Simulation summary

crystal & symmetry & case & method & remark & result & measured \\
\hline
Co$_4$SnZn$_3$ & I4/mmm, #139 & - & r²SCAN+rVV10 & - & density of states within about 0.2 eV of the Fermi level 0.492 states/eV per atom & - \\
AgAs$_2$La$_2$O & C2/m, #12 & uniaxial strain ∥ [001]: +0.8% & r2SCAN & - & energy relative to the unstrained cell 0.133 meV/atom; uniaxial stress, positive in tension 0.292 GPa & - \\
Se$_2$Ta & R$\bar{3}$m, #166 & biaxially strained by +1.6% in the (0001) plane, cell otherwise fixed & r²SCAN+D3(BJ) & - & density of states within about 0.2 eV of the Fermi level 0.588 states/eV per atom; mean Fermi velocity 4.674 10⁵ m/s; energy relative to the unstrained cell 5.660 meV/atom; mean in-plane stress, positive in tension 2.458 GPa & - \\
HfSe$_8$Ti$_2$Zr & - & sheet, uniaxially strained in-plane by +0.5%, normal to a shortest lattice vector & N12-SX & - & theoretical smallest direct gap 0.641 eV & - \\
MoTe$_2$ & C2/m, #12 & - & rVV10 & - & volume 26.9 Å³ per atom & MoTe2 (P63/mmc): volume 24.96 Å³/atom (diffraction) \\
Co4Ag3 & I4/mmm & - & PET-OMat-S (machine-learned potential) & without LO-TO splitting & highest zone-center phonon frequency 244 cm⁻¹ & - \\
CdI$_3$Li & C2/m, #12 & - & optB88-vdW & - & theoretical band gap 2.24 eV & - \\
Cs$_2$CuI$_6$Ir & Fm$\bar{3}$m, #225 & - & HSE03 & - & theoretical band gap 0.56 eV & - \\
WCo3Si5 & I-4m2 & - & r2SCAN & - & bulk modulus 207 GPa & - \\
InIr$_2$U$_2$ & P4/mbm, #127 & - & LDA & doubtful: it includes the strain energy of another functional's geometry & formation energy -0.32 eV per atom & - \\
PuGa & R-3m & - & LDA & not the ground state; doubtful: it relaxed to a cell whose proportions differ from the given one's by over 8% & formation energy -0.37 eV per atom & - \\
CoPt$_3$ & Pm$\bar{3}$m, #221 & moments at tetrahedral angles & AM05 & - & net magnetic moment 0.00 μB per atom & Co0.25Pt0.75 (Pm-3m): saturation moment per atom 0.7 μB \\
Mo2RhPt & Cmmm & - & RPA@r²SCAN & - & formation energy -0.27 eV per atom & - \\
L21 Co$_2$GeTi & - & - & PBEsol & - & net magnetic moment 0.50 μB per atom & saturation moment per atom 0.5 μB (low temperature compared to Tc, SQUID magnetometry) \\
As$_3$BiGaIn$_3$ & Cm, #8 & - & r2SCAN & - & reflectance at 589 nm 38.48 %; refractive index at 589 nm 3.599; extinction coefficient at 589 nm 1.500; refractive index at 193 nm 1.030; extinction coefficient at 193 nm 2.284 & - \\
C$_{34}$H$_{44}$ & P$\bar{1}$, #2 & - & HSE06+D3 & doubtful & hole mass (harmonic mean over directions) 7.178 m_e & - \\